Simulation summary

We ran PET-OMAD-S+D3(BJ) (machine-learned potential) on Al3GaIn3Sb7 [R3m, No. 160] and found that its volume is 30 Å³/atom. When C4H5N3Se [P-1] is calculated with r²SCAN+D3(BJ), the mass density is 2.047 g/cc, the mean NN distance is 1.188 angstrom, the unit-cell parameter a is 6.440 angstrom, the b is 6.576 angstrom and the mean Se-site bond distance (CN = 2) is 1.932 angstrom. When N3Sc2 [P-3m1, No. 164] is calculated with r2SCAN, the formation enthalpy is -0.6 eV/atom. We ran r2SCAN on CrPV [P-62m, No. 189] and found that its volume is 12 Å³/atom. We ran HSE06 on Ag2Au2BaSe8Sn2Sr [P2, No. 3] (under biaxial strain of -2% in the (001) plane) and found that its calculated minimum direct band gap is 1.393 eV, its elastic strain energy is 3.016 meV/atom and its average in-plane stress (tensile positive) is -0.765 GPa. We ran WC on antiperovskite Ba3OSn [Pm-3m, No. 221] (under biaxial strain of +3% in the (001) plane) and found that its volume is 33 Å³/atom. In the lab, unstrained Ba3OSn (Pm-3m) shows a volume of 32.34 Å³/atom (diffraction). We ran DD-r²SCANH on CsGaSe2 [C2/c, No. 15] and found that its calculated minimum direct band gap is 4.405 eV. When Ag3SO4F [P-43m] is calculated with HSE06+BSE, the EB of the lowest-lying direct exciton is 0.796 eV and the n_BSE(589 nm) is 1.874. When Au4GeSb3 [Pm-3m] is calculated with LDA, the density of states N(E) averaged over approximately EF ± 0.2 eV is 0.450 states/eV per atom. When Cs3AsO2S2 [Imm2] is calculated with PBEsol (remark: doubtful), the directionally averaged hole effective mass (harmonic mean) is 1.545 m_e. When MnRuV4 [P4/mmm, No. 123] (+3% [100]/[001] shear strain) is calculated with BLYP, the density of states N(E) averaged over approximately EF ± 0.2 eV is 0.669 states/eV per atom. We ran rev-vdW-DF2 on CaSbSe3 [R-3, No. 148] and found that its electron effective mass is 0.64 m_e. We ran HSE06 on Au4Cu3In [I4/mmm, No. 139] (remark: doubtful: it includes the strain energy of another functional's geometry) and found that its formation enthalpy is -0.1 eV/atom. When C5H8NO3PTe [P21/c] is calculated with DD-RSH-CAM, the calculated band gap is 4.4 eV. We ran MS0 on CsRbPdC2 [P3m1] and found that its electron effective mass is 0.52 m_e. We ran r2SCAN on orthorhombic lanthanum indate (under biaxial strain of +1.2% in the (001) plane) and found that its electron effective mass is 0.47 m_e. We ran r²SCAN+rVV10 on CCuNO [Cm, No. 8] and found that its volume is 12 Å³/atom. We ran MS0 on AgAlGaPd5 [I4mm, No. 107] and found that its formation enthalpy is -0.6 eV/atom. We ran PBEsol on C2SbSnZr4 [P-6m2, No. 187] and found that its density of states N(E) averaged over approximately EF ± 0.2 eV is 0.471 states/eV per atom. We ran PBEsol on ZrHf4Co [P4/mmm] (-1.2% uniaxial strain along [001]) and found that its density of states N(E) averaged over approximately EF ± 0.2 eV is 1.051 states/eV per atom, its elastic strain energy is 0.672 meV/atom and its σ (uniaxial, tension positive) is -1.086 GPa. When Mn4FePtCo4 [P4mm] is calculated with AM05, the density of states N(E) averaged over approximately EF ± 0.2 eV is 1.120 states/eV per atom, the spin polarization ratio near the Fermi energy is 35.92 % and the maximum site-projected spin moment is 2.864 μB. We ran r²SCAN+rVV10 on Sc5Pt4In [P4/mmm] and found that its calculated band gap is 0.0 eV. We ran HSE06 on CrF6Pt [P-1, No. 2] (keeping the CuPtF6 lattice) (remark: doubtful) and found that its electron effective mass is 1.38 m_e. We ran r2SCAN on CdGaPSe [R3m, No. 160] and found that its mass density is 5.051 g/cc, its mean NN distance is 2.450 angstrom, its unit-cell parameter a is 4.012 angstrom, its lattice parameter c is 20.66 angstrom and its mean P-site bond distance (CN = 4) is 2.442 angstrom. When S4Te2VZr2 [Cm, No. 8] (+1.5% [010]/[001] shear strain) is calculated with r²SCAN+D3(BJ), the mean NN distance is 2.546 angstrom, the minimum first-shell coordination distance d_min of S is 2.368 angstrom and the maximum distance from S to its first-shell neighbors is 2.567 angstrom. We ran v2-sregTM on In2RhV5 [P-4m2, No. 115] and found that its reflectivity at 589 nm is 60.22 %, its index of refraction n for 589 nm light is 3.114, its Im(ñ) at 589 nm is 3.793, its index of refraction n for 193 nm light is 1.178 and its Im(ñ) at 193 nm is 1.847. When RuTa7 [I4/mmm, No. 139] is calculated with PBEsol, the volume is 17 Å³/atom. We ran r2SCAN on AsGa2Sb [Pmn2_1, No. 31] and found that its volume is 26 Å³/atom. When Sc4CuAuAg6 [I4mm] is calculated with HSE06, the formation enthalpy is -0.4 eV/atom. When Kr (krypton) [Fm-3m, No. 225] (at 2 GPa) is calculated with HSE06+BSE, the EB of the lowest-lying direct exciton is 1.207 eV, the lowest dipole-allowed exciton energy is 7.644 eV and the n_BSE(589 nm) is 1.627. As measured, Kr (solid, Fm-3m) at ambient pressure has an exciton binding energy of 1.5 eV (Frenkel exciton ground state) and a refractive index of 1.346 (at 546.1 nm, solid at the triple point). We ran PBEsol on Cu3NbSeTe3 [R3m] and found that its elastic constant C13 is 20.92 GPa, its elastic constant C33 is 60.60 GPa, its elastic constant C44 is 24.01 GPa, its VRH Poisson's ratio is 0.237, its longitudinal sound velocity vl (polycrystalline) is 3.325 km/s and its transverse wave speed cT in a polycrystalline solid is 1.952 km/s. We ran HSE06 on As2La2Pt [P6_3/mmc, No. 194] (under biaxial strain of -3% in the (0001) plane) and found that its calculated band gap is 0.0 eV.